Simulation summary

r²SCAN+D4 predicts that cubic Rb2LuInI6 (Fm-3m) has a volume per atom of 48.1 A^3/atom.

HSE06 hybrid DFT gives tetragonal Pb3Sn2SeTe4 (I4mm) an electron effective mass of 0.31 m_e.

r²SCAN+D3(BJ) gives CaCl2 (R-3m) (remark: doubtful: two programs disagree under rev-vdW-DF2) a 300 K lattice thermal conductivity (LTC) transverse to the c axis of 4.229 W/(m K) and a κ_ph ∥ c at room temperature of 1.329 W/(m K). Experiment gives CaCl2 (Pnnm) a thermal conductivity of 0.04 W/(cm K).

r2SCAN meta-GGA gives monoclinic Ca2NiN2 (C2/m) (remark: without LO-TO splitting) a maximum zone-center phonon frequency (no LO-TO splitting) of 686 1/cm.

MS-B86bl predicts that trigonal Rb6OPo2 (P-3m1) has a formation energy of -0.87 eV/atom.

BLYP gives orthorhombic TiSiC2 (Pmn21) (remark: doubtful: it includes the strain energy of another functional's geometry) a formation energy of -0.26 eV/atom.

DFT (PBEsol) predicts that orthorhombic ordered Hg0.75Mg0.25S0.5Se0.5 (Cmm2) has a volume per atom of 26.3 A^3/atom.

r2SCAN meta-GGA predicts that Mg3Y3Zn2Al (P-62m) has an electron-phonon resistivity at 300 K of 38.3 micro-ohm cm.

TASK predicts that triclinic Ba2LaRuO6 (P-1) (-0.5% biaxial strain in the (100) plane) (remark: not the ground state) has a net magnetization of 0.30 Bohr magnetons per atom.

SevenNet-0 (machine-learned potential) predicts that monoclinic YScAg4 (C2/m) (+1% biaxial strain in the (010) plane) has a lowest q = 0 optical phonon frequency ν_opt (minus sign if imaginary) of 68.14 1/cm.

AM05 predicts that HfRu4Zn2Ge (P4/mmm) has a mean density of states in a window of roughly ±0.2 eV centred on E_F of 0.959 states/eV per atom.

DFT (PBEsol) predicts that tetragonal IrPtAl2 (P4/mmm) has a single-crystal elastic constant C13 of 175.1 GPa, a single-crystal elastic constant C33 of 306.6 GPa, a single-crystal elastic constant C44 of 105.0 GPa, a ν_VRH of 0.300, a longitudinal sound speed in the polycrystalline material of 5.254 km s⁻¹ and a S-wave velocity of the polycrystalline material of 2.808 km s⁻¹.

AK13 gives PbMg3SeTe3 (P3m1) an electron effective mass of 1.06 m_e.

HSE06 hybrid DFT gives bct Si (I4/mmm) a volume per atom of 21.2 A^3/atom. In experiments on Si (Fd-3m), the volume is 20.02 Å³/atom (300 K, diffraction).

DFT-LDA predicts that orthorhombic CaAg4P2 (Cmmm) (at 2.5 GPa) has a volume per atom of 16.8 A^3/atom.

r2SCAN meta-GGA gives HfZrSiGeO8 (I-4m2) a calculated band gap E_g of 5.44 eV.

HSE06 hybrid DFT gives orthorhombic TaAu (Cmme) (at 5 GPa) a lowest q = 0 optical phonon frequency ν_opt (minus sign if imaginary) of 49.21 1/cm.

r2SCAN meta-GGA predicts that cubic Sn3Pb5 (P-43m) has a cell parameter a of 6.811 Å, a ρ of 7.316 g/cc and an avg. NN distance r_NN of 2.943 Å.

PET-OMAD-S+D3(BJ) (machine-learned potential) gives cubic Ba2AlTaO6 (Fm-3m) a longitudinal sound speed in the polycrystalline material of 6.362 km s⁻¹, a S-wave velocity of the polycrystalline material of 3.671 km s⁻¹ and a Θ_D (elastic) of 525.5 K.

DFT (PBEsol) predicts that tetragonal ZrRuPdSi2 (I-4m2) has an electron-phonon resistivity at 300 K of 20.6 micro-ohm cm.

DFT (PBEsol) gives tetragonal V2Sn (I4/mmm) (at 6 GPa) a mean density of states in a window of roughly ±0.2 eV centred on E_F of 0.663 states/eV per atom and a Fermi velocity averaged over the Fermi surface of 3.307 10⁵ m/s.

HSE12s predicts that tetragonal TaW (P4/nmm) has a mean density of states in a window of roughly ±0.2 eV centred on E_F of 0.543 states/eV per atom and a Fermi velocity averaged over the Fermi surface of 7.882 10⁵ m/s.

WC gives tetragonal MoNi2Al (P4/mmm) (remark: doubtful) a Fermi velocity averaged over the Fermi surface of 3.400 10⁵ m/s.

r2SCAN meta-GGA gives tetragonal Cu4Si (I4/m) (+0.75% uniaxial strain along [001]) a cell parameter a of 5.601 Å, a c lattice constant of 3.695 Å, a ρ of 8.088 g/cc, an avg. NN distance r_NN of 2.460 Å, a smallest first-neighbour distance of copper of 2.460 Å and a longest Cu bond length in the first coordination shell of 2.575 Å. Experimentally, unstrained Cu4Si (phase not stated) has a density of 7.53 g/cm³.

AM05 gives YAu5As (P4/mmm) a mean density of states in a window of roughly ±0.2 eV centred on E_F of 0.427 states/eV per atom.

DD-r²SCANH+SOC predicts that tetradymite (Bi2Te2S) (R-3m) has a calculated smallest direct gap of 0.254 eV. As measured, it has a band gap of 0.22 eV (polycrystal, from the Seebeck coefficient against temperature).

RPA@r²SCAN gives TaRh2Al (P4/mmm) a formation energy of -0.81 eV/atom.

Tersoff (force field) gives 4H-SiC (P63mc) (-0.5% biaxial strain in the (10-10) plane) a strain energy E_s of 0.917 meV/atom and an average in-plane stress (σ_xx + σ_yy)/2 (tensile > 0) of -2.940 GPa.

r2SCAN meta-GGA predicts that tetragonal HfTiCu (I4mm) has a lowest q = 0 optical phonon frequency ν_opt (minus sign if imaginary) of 138.9 1/cm.

DFT (PBEsol) gives NbW3CN3 (Amm2) a formation energy of -0.56 eV/atom.

PET-OMAD-S (machine-learned potential) predicts that Sc3Pd2Ga3Si (P-62m) (remark: without LO-TO splitting) has a maximum zone-center phonon frequency (no LO-TO splitting) of 287 1/cm.

DFT-LDA gives monoclinic TiPt2Ge3 (Pm) (on the lattice of HfPt2Ge3) a calculated band gap E_g of 0.00 eV.